Simulation summary

Compound, Symmetry, Case, Method, Calculated Eg (direct) [eV], measured
β-vanadium pentoxide, -, "two-dimensional crystal, 2-layer slab", PBE+D3(BJ), 1.734, "bulk V2O5 (Pmmn): smallest direct gap = 2.3 eV (powder, diffuse reflectance)"
gallium arsenide (GaAs), -, "(10-10)-oriented slab, around 10 angstroms thick, outermost arsenic swapped out for nitrogen", HSE06@PBE, 0.484, -
(110) antifluorite lithium selenide surface, -, 4.3 Å thick, HSE06@PBE, 3.984, -
antimony trisulfide (Sb2S3), "C2/m, no. 12", "two-dimensional crystal, 2-layer slab", HSE06@PBE, 1.698, "bulk Sb2S3 (Pnma): smallest direct gap = 1.72 eV (single crystal, optical absorption)"
arsenic triselenide (As2Se3), "P21/c, no. 14", -, DFT (LDA), 1.052, "As2Se3 (phase not stated): smallest direct gap = 2.2 eV (single crystal, optical absorption and photoconduction)"
SiGeN2O, P21, "(100) surface, 4.8 Å film", DFT (LDA), 2.937, -
SnGeO4, "P21212, no. 18", -, HSE06@PBE, 2.650, -
(11-20) Sn2SeTe surface, "R-3m, no. 166", 8.7 Å thick, HSEsol, 0.983, -
lead selenide (PbSe), "Cmcm, no. 63", "two-dimensional crystal, 4-layer slab", optB88-vdW, 1.033, "bulk PbSe (rocksalt, Fm-3m): smallest direct gap = 0.29 eV (300 K, direct)"
(110) Pb4CdTe5 surface, "I4/m, no. 87", 7.1 Å thick, DFT-r2SCAN, 1.279, -
SnSSe, "P3m1, no. 156", -, BLYP+D3, 0.556, -
(001) NaCl-type cesium chloride surface, -, 7.1 Å thick, PW91, 4.695, bulk CsCl (Pm-3m): band gap = 8.3 eV
2H-WSSe, "P63mc, no. 186", "two-dimensional crystal, 2-layer slab", r2SCAN+D3(BJ), 1.217, "WSSe (alloy, P63/mmc): optical gap = 1.77 eV (1 layer, micro-photoluminescence peak)"
(11-20) 2H-germanium surface, -, 10.0 Å thick hydrogen-passivated film, SCAN, 1.452, -
(100) Sr2HfSnO6 surface, "I4/m, no. 87", 11.5 Å thick, DFT-HSE06, 4.184, -
WSeTe, "P-3m1, no. 164", "two-dimensional crystal, 1 layer thick", HSE06@PBE, 2.097, -